{"compound": "Ba2CaTi3O9", "space_group": "P4/mmm", "method": "vdW-DF-C09", "remark": "doubtful: it includes the strain energy of another functional's geometry", "E_form [eV per atom]": -3.53}
{"compound": "Lu5Fe2In4", "space_group": "Pbam", "method": "PBE", "highest spin moment of any atom [Bohr magnetons]": 1.650}
{"compound": "C15 ZrFe2", "space_group": "Fd-3m", "method": "PBEsol", "spin polarisation near the Fermi level [%]": -17.12, "highest spin moment of any atom [Bohr magnetons]": 1.710, "measured": "ordered moment 1.56 μB (MgCu2 type, for Fe)"}
{"compound": "cadmium metasilicate (CdSiO3)", "space_group": "C2/m", "system": "biaxially strained by -1.5% in the (100) plane", "method": "MACE-MPA-0 (machine-learned potential)", "volume per atom [A^3/atom]": 12.3, "measured": "unstrained CdSiO3 (P21/c): volume 12.62 Å³/atom (293 K, diffraction)"}
{"compound": "InAlPSb", "space_group": "Pmm2", "system": "uniaxial strain ε = +1.2% along [001]", "method": "PBEsol+D3(BJ)", "E_strain [meV/atom]": 0.638, "σ_uniaxial (tensile > 0) [GPa]": 0.653}
{"compound": "Sc2InN3", "space_group": "P-3m1", "method": "revPBE", "hole eff. mass (directional harmonic avg.) [m_e]": 0.425}
{"compound": "Ag2CoBi", "space_group": "Fm-3m", "method": "r²SCAN", "volume per atom [A^3/atom]": 19.6}
{"compound": "sulphur (S)", "space_group": "P3_121", "method": "PBE", "volume per atom [A^3/atom]": 25.7, "measured": "S (Fddd): volume 25.76 Å³/atom (298 K, diffraction)"}
{"compound": "LaGd3O6", "space_group": "P3m1", "method": "r2SCAN+rVV10", "highest spin moment of any atom [Bohr magnetons]": 6.856}
{"compound": "Sc4GaN5", "space_group": "C2/m", "method": "PBEsol", "shear sound speed (polycrystalline) [km s⁻¹]": 5.340, "Debye temperature ΘD from the average sound velocity [K]": 795.8}
{"compound": "TaRuSb", "space_group": "F-43m", "method": "HSE06+SOC", "theoretical minimum direct energy gap [eV]": 2.427}
{"compound": "Sr2MnS4", "space_group": "I4/mmm", "system": "+3.6% biaxial strain in the (001) plane", "method": "revTPSS", "net magnetic moment μ [Bohr magnetons per atom]": 0.49}
{"compound": "In2Ga2SSe3", "space_group": "P3m1", "system": "+2.4% biaxial strain in the (0001) plane", "method": "HSE06@PBE", "theoretical electronic band gap [eV]": 0.63}
{"compound": "Sr2ZrTiO6", "space_group": "Fm-3m", "method": "PET-MAD-S 1.6+D3(BJ) (machine-learned potential)", "volume per atom [A^3/atom]": 12.9}
{"compound": "Fe3Pt2Ni3", "space_group": "P-4m2", "method": "r²SCAN", "theoretical electronic band gap [eV]": 0.00}
{"compound": "Ba3HfSn2S9", "space_group": "Cmmm", "method": "PBE", "remark": "doubtful", "density of states N(E) averaged over approximately EF ± 0.4 eV [states/eV per atom]": 0.251}
{"compound": "MoSeTe", "space_group": "R3m", "system": "[1-100]–[11-20] shear strain: +4.5%", "method": "B3LYP", "theoretical minimum direct energy gap [eV]": 2.305}
{"compound": "Al2Cu", "space_group": "P-3m1", "method": "RPBE", "density of states N(E) averaged over approximately EF ± 0.2 eV [states/eV per atom]": 0.230, "mean Fermi velocity ⟨vF⟩ [10⁵ m/s]": 10.60}
{"compound": "FePtPd", "space_group": "P3m1", "method": "EAM (force field)", "remark": "not the ground state", "volume per atom [A^3/atom]": 13.5}
{"compound": "MgPtO2", "space_group": "R-3m", "method": "SCAN", "remark": "doubtful: it includes the strain energy of another functional's geometry", "E_form [eV per atom]": -1.66}
{"compound": "InAuSb2", "space_group": "P3m1", "method": "r²SCAN", "volume per atom [A^3/atom]": 31.7}
{"compound": "CoPdNi", "space_group": "P3m1", "system": "biaxially strained by -2% in the (11-20) plane", "method": "EAM (force field)", "volume per atom [A^3/atom]": 12.3}
{"compound": "Sc2InGaS6", "space_group": "R3", "method": "PBEsol", "E_form [eV per atom]": -1.21}
{"compound": "In3Ga5Se8", "system": "two-dimensional structure, -1% in-plane biaxial strain", "method": "LDA", "mean nearest-neighbor separation [Å]": 2.461, "thickness excluding van der Waals radii [Å]": 5.304, "shortest In nearest-neighbour distance [Å]": 2.544, "longest In–X distance (X = first-shell neighbor) [Å]": 2.697}